Calculated properties

formula; space group; case; measured; functional; remark; result
UAsSe; P4/nmm; -; saturation moment per atom 0.43 μB (4.2 K, spontaneous moment from easy-axis magnetisation); DFT-PBEsol; -; net magnetization 0.75 μB per atom
LiCuSiS₃; P1; m/n superlattice, m = 1, n = 1; -; DFT-PBEsol; -; conduction-band effective mass 0.26 m_0
Cs₂SnGeCl₂Br₄; Cm; m/n superlattice, m = 1, n = 1; -; TM; doubtful: it includes the strain energy of another functional's geometry; ΔHf -1.41 eV atom⁻¹
ZnGa₂Se₂S₂; Cmm2; m/n superlattice, m = 1, n = 1; -; DFT-r2SCAN; -; mean atomic volume 22.3 Å³ per atom
Sr₂RuNbO₆; Fm3̄m; -; -; DFT-PBEsol; -; ΔHf -2.56 eV atom⁻¹
Ti₂Ni₂SiGe; Pmc2₁; m/n superlattice, m = 4, n = 4; -; DFT-r2SCAN; -; mean atomic volume 13.3 Å³ per atom
BaSrGaNbO₆; R3̄m; m/n superlattice, m = 2, n = 2; -; DFT-r2SCAN; -; ΔHf -3.00 eV atom⁻¹
MgY₃Al₂; P4/mmm; -; -; HISS; -; calculated VBM–CBM gap 0.00 eV
Ca₆Mg₂CN; P4/mmm; m/n superlattice, m = 1, n = 1; -; PET-MAD-S 1.6 (machine-learned potential); -; "shear modulus (VRH average) 23.50 GPa; VRH-averaged elastic modulus E 57.90 GPa; ν_VRH 0.232; polycrystalline longitudinal sound velocity 5.804 km s⁻¹; isotropic aggregate VS 3.429 km s⁻¹; θD from elastic constants 380.9 K"
CuAuSn; I4/mmm; -; -; HSE03+SOC; -; N(E) within ~0.4 eV of EF 0.267 states/eV per atom
K2ScInO4; P-6m2; 2 + 2 superlattice; -; LDA (VWN); -; conduction-band effective mass 0.48 m_0
C11b MoGe₂; -; -; MoGe2 (phase not stated): band gap 0 eV (metallic, no gap); optPBE-vdW; -; calculated VBM–CBM gap 0.00 eV
WV2Re2Al; Imm2; 1 + 1 superlattice; -; HISS+SOC; -; mean atomic volume 14.6 Å³ per atom
TlRbLi2TeSe; P4mm; 1 + 1 superlattice; -; MACE-MPA-0 (machine-learned potential); -; ΔHf -0.95 eV atom⁻¹
Ti₂NbMo₃; C2/m; -; -; PET-MAD-S 1.6 (machine-learned potential); -; "shear modulus (VRH average) 56.21 GPa; VRH-averaged elastic modulus E 149.8 GPa; largest normal-mode wavenumber at the simulation cell's Brillouin-zone center 257.6 cm^-1; ν_VRH 0.333; polycrystalline longitudinal sound velocity 5.285 km s⁻¹; isotropic aggregate VS 2.646 km s⁻¹"
MnSeTe; -; sheet, two layers, parallel, Se over Te; -; DFT-PBEsol; -; "N(E) within ~0.2 eV of EF 0.561 states/eV per atom; spin polarisation in the vicinity of the Fermi level 20.88 %; largest local magnetic moment (spin contribution) 3.023 μB"
Sc₃BiSbTe; P2/c; m/n superlattice, m = 2, n = 2; -; DFT-PBEsol; -; N(E) within ~0.4 eV of EF 0.425 states/eV per atom
Cs₂BiSbS₄; R3m; m/n superlattice, m = 1, n = 1; -; DFT-PBEsol; -; ΔHf -0.76 eV atom⁻¹
TiPtSi2; Cmcm; -; -; MS-PBEl; -; N(E) within ~0.4 eV of EF 0.323 states/eV per atom
FeCl₂; -; sheet; -; DFT-r2SCAN; -; net magnetization 1.33 μB per atom
V2CrAl; P42/mmc; -; -; DFT (LDA); doubtful: it includes the strain energy of another functional's geometry; ΔHf -0.10 eV atom⁻¹
LuCuSi; P6₃/mmc; -; -; DFT-r2SCAN; -; ΔHf -0.69 eV atom⁻¹
VSi₂; I4/mmm; -; VSi2 (hexagonal, P6222): formation enthalpy -125.6 kJ/mol; DFT-PBEsol; -; ΔHf -0.53 eV atom⁻¹
FeRuN₄; P2₁2₁2; m/n superlattice, m = 2, n = 2; -; DFT (LDA); -; N(E) within ~0.4 eV of EF 0.688 states/eV per atom